Computed values

According to r2SCAN, SrMg2FeH8 [#164] (no spin) has a bulk modulus B of 58 GPa.
According to r²SCAN+D3, magnesium fluoride [#141] has an enthalpy of formation of -3.8 eV per atom. When MgF2 (P42/mnm) is measured, the formation enthalpy is -1120 kJ/mol (298 K, thermochemical tables).